DFT results

crystal & space group & system & theory & remark & result & measured \\
\hline
Ba2ZnAs2 & C2/c & Ga substituting for Zn, 1 in 6 & HSE06 hybrid DFT & doubtful: the k-mesh, or the interpolation on it, may be too coarse & computed maximum gap around the Fermi energy 1.108 eV & - \\
RbNaCuP & P2$_{1}$/m, no. 11 & Cu$_{\mathrm{Na}}^{0}$ defect, 32-atom simulation cell & HSE06 hybrid DFT & - & computed maximum gap around the Fermi energy 1.424 eV; computed HOMO-LUMO gap 1.424 eV & - \\
alpha-copper gallium oxide & - & vanadium substituting for gallium, 14.3% V substitution & HSE06 hybrid DFT & - & computed maximum gap around the Fermi energy 2.631 eV; computed HOMO-LUMO gap 2.631 eV; net spin magnetisation per cell 2 Bohr magnetons; highest spin moment of any atom 1.865 Bohr magnetons & undoped CuGaO2 (R-3m): band gap = 2.55 eV (powder, optical absorption) \\
Ag$_{2}$ZnSiO$_{4}$ & Pc, no. 7 & As$_{\mathrm{O}}$ defect (site 1 of 4), on 1 of 16 sublattice sites & r2SCAN meta-GGA & - & computed maximum gap around the Fermi energy 0.208 eV; computed HOMO-LUMO gap 0.208 eV & - \\